Calculations on Sc2AlGa3N6 in Cm, monoclinic with MACE-MPA-0 (machine-learned potential) yield a lowest zone-centre optic mode frequency (negative when imaginary) of 121.5 cm⁻¹. With r2SCAN, we obtain for CSi2 in C2/m, monoclinic ((100) biaxial strain, ε = -2.4%) (remark: doubtful: it includes the strain energy of another functional's geometry) an energy difference ΔE with respect to the unstrained lattice of 10.58 meV atom⁻¹. Calculations on Li2VO3 in Cc with PET-OMat-S (machine-learned potential) yield a lowest zone-centre optic mode frequency (negative when imaginary) of 156.7 cm⁻¹. Calculations on ordered Ni2Ge0.5Si0.5 in Pmmn, orthorhombic (-0.8% axial strain in the [010] direction) with PBE yield a longest Ni–X distance (X = first-shell neighbor) of 2.726 angstrom and a mean transverse normal strain of 0.168 %. Calculations on n = 2 Ruddlesden–Popper Ba3Zr2O7 (at the lattice parameters of Sr3Zr2O7) with r2SCAN yield an average nearest-neighbour interatomic distance of 2.198 angstrom. With PBEsol, we obtain for rock-salt InN in Fm-3m a volume of 12.5 Å³ per atom. In the lab, InN (P63mc) shows a volume of 15.39 Å³/atom (diffraction). Calculations on Zr4Mo5Fe3 in C2/m (+2% uniaxial strain along [010]) with PBE yield a longest Fe–X distance (X = first-shell neighbor) of 2.661 angstrom and a mean transverse normal strain of -0.704 %. Calculations on ordered Sn0.25Si0.25Ge0.5 in R3m, rhombohedral with MACE-MPA-0 (machine-learned potential) yield a formation energy per atom of 0.08 eV/atom.